Calculated properties

1. orthorhombic NiTh$_{2}$N$_{3}$ (space group No. 71): r2SCAN density 10.98 g/cm³, cohesive energy 6.59 eV/atom, states at Fermi level 0.23 per eV per atom
2. monoclinic TcO$_{3}$F (space group No. 14): HSE06 theoretical band gap 3.87 eV
3. MgAuGa4 (space group I4/mcm): PBEsol theoretical band gap 0.00 eV
4. TlNbV2O8 (space group Pc): r2SCAN net moment 0.00 μB/atom
5. rhombohedral BaCO$_{3}$ (space group No. 160): r²SCAN, for one domain at 0 K size of the longitudinal piezoelectric coefficient d along c 23.4 pC/N
6. BiPaO4 (space group P4/nmm): r2SCAN net moment 0.00 μB/atom
7. monoclinic LiSrGaN$_{2}$ (space group No. 14): an optimally tuned hybrid (PBE-based, with a spin-orbit correction) theoretical excess of the least direct gap over the band gap, by the optimally tuned hybrid 0.00 eV
8. MgP2O6 (space group C2/c), temperature: 300: r2SCAN lattice thermal conductivity in its best direction at 300 K by the Boltzmann equation in r2SCAN 12.16 W/(m K), mean lattice thermal conductivity with one isotope of each element at 300 K by the Boltzmann equation in r2SCAN 7.46 W/(m K), share of the heat-carrying phonons' scattering that is by four-phonon collisions at 300 K by the Boltzmann equation in r2SCAN 18 %, free path beyond which half of the heat is carried at 300 K by the Boltzmann equation in r2SCAN 14.1 nm
9. cubic NiZnSb (space group No. 216): r2SCAN density 8.03 g/cm³, energy above competing phases -29 meV/atom, cohesive energy 3.13 eV/atom, states at Fermi level 0.36 per eV per atom
10. SrLa4Ti4O15 (space group P-3c1): r2SCAN theoretical band gap 3.18 eV; vs experiment: band gap = 3.82 eV (powder, diffuse reflectance onset)
11. hexagonal Ag1 Ba1 Cl6 La1 (space group P-6, no. 174): PBEsol net moment 0.00 μB/atom
12. monoclinic ordered Hf$_{0.5}$Zr$_{0.5}$OSe (space group No. 4): an independent-particle absorption spectrum (r²SCAN, shifted to HSE06's gap) birefringence at 589 nm 0.021, refractive index at 589 nm 2.87, theoretical height of the onset of absorption above the band gap 0.69 eV
13. monoclinic Hg$_{2}$CrO$_{4}$ (space group No. 13): HSE06 theoretical band gap 1.88 eV
14. Cd3SnP2S2 (space group Pmc21): HSE06 theoretical band gap 1.20 eV
15. BaSn(BO3)2 (space group R-3): r²SCAN+rVV10 change of the mean refractive index with pressure 1.99 10⁻³ per GPa, largest stress-optic coefficient 7.7 per TPa, largest acousto-optic figure of merit for longitudinal sound 0.71 10⁻¹⁵ s³/kg, largest Brillouin figure n⁷p²/ρv 32.3 10⁻⁹ m² s/kg
16. tetragonal Li$_{2}$CaGeO$_{4}$ (space group No. 121): HSE06 theoretical band gap 6.13 eV